DFT results

Compound  Symmetry  Case  lab value  Theory  Remark  Result
BeCuGaSe3  Cc, monoclinic  -  -  PBE0  -  computed direct gap Eg,dir 2.784 eV
tetragonal CHN  I4mm, tetragonal  -  -  HSE06+D3  -  lowest optical-branch frequency at the BZ center (negative for an imaginary mode) 213.0 cm^-1
TiCoSi  Pnma  +2% uniaxial strain along [100], other dimensions held  -  r2SCAN meta-GGA  -  reflectance at 589 nm 55.43 %; n(589 nm) 3.699; extinction coefficient k at 589 nm 3.335; n(193 nm) 1.703; extinction coefficient k at 193 nm 1.864
Nb5Se4  I4/m  +3% biaxial strain in the (110) plane  unstrained Nb5Se4 (I4/m): band gap 0 eV (a metal, no gap)  TASK  -  computed energy band gap 0.00 eV
Sc2CoAl  P4/mmm, tetragonal  -  -  DFT-LDA  -  lowest optical-branch frequency at the BZ center (negative for an imaginary mode) 152.7 cm^-1
NaLiAgF6  P-31c  -  -  r2SCAN meta-GGA  -  cell volume per atom 12.6 Å³ per atom
CoNiGa2  P4/mmm  P4/mmm order with 33% unlike pairs  -  HSE06 hybrid DFT  doubtful: it includes the strain energy of another functional's geometry  total energy minus that of the P4/mmm configuration in which 11% of pairs are unlike 55.95 meV/atom
Pb2Ge3C  P3m1, trigonal  -  -  HSE06 hybrid DFT  -  cell volume per atom 24.2 Å³ per atom
CaIn2Sb  P4/mmm  -  -  DFT (PBEsol)  -  cell volume per atom 25.9 Å³ per atom
Sb2STe2  R-3m, rhombohedral  -  -  HSE12s  -  computed direct gap Eg,dir 0.401 eV
Cs3RbOI2  Immm, orthorhombic  -  -  HSE06 hybrid DFT  -  computed direct gap Eg,dir 1.984 eV
FeSi-type RuSi  P213  -  -  PBEsol+DMFT  -  largest persistent d-electron local moment in the paramagnet 0.000 Bohr magnetons; instantaneous d-shell moment (maximum over sites) 1.419 Bohr magnetons
W2MoReSe8  Imm2, orthorhombic  (010) plane strained biaxially by +1%  -  r2SCAN+D3(BJ)  -  unit-cell edge length a 3.316 angstrom; unit-cell edge length b 25.95 angstrom; c lattice constant 5.787 angstrom; density 8.548 g cm⁻³; average distance from each atom to its closest neighbor 2.520 angstrom; distance from selenium to the closest atom in its first coordination shell 2.483 angstrom
Zr2Au4Cd3  P-3m1, trigonal  -  -  r2SCAN meta-GGA  -  elastic stiffness constant C33 175.4 GPa; elastic stiffness constant C44 27.59 GPa; ν (Hill average) 0.382; aggregate compressional wave velocity VP 3.603 km/s; polycrystalline transverse sound velocity 1.577 km/s; Debye temperature ΘD from the average sound velocity 197.4 K
MoF6  Im-3m, cubic  P = 6 GPa  -  GW (G0W0 from PBE)  -  computed direct gap Eg,dir 8.213 eV
Lu2ZnGe2  Immm, orthorhombic  same cell size and shape as Lu2ZnSi2  -  DFT (PBEsol)  -  density of states N(E) averaged over approximately EF ± 0.2 eV 0.589 states/eV per atom; VRH shear modulus G 64.91 GPa; E_VRH 163.4 GPa; ν (Hill average) 0.258; aggregate compressional wave velocity VP 4.426 km/s; polycrystalline transverse sound velocity 2.527 km/s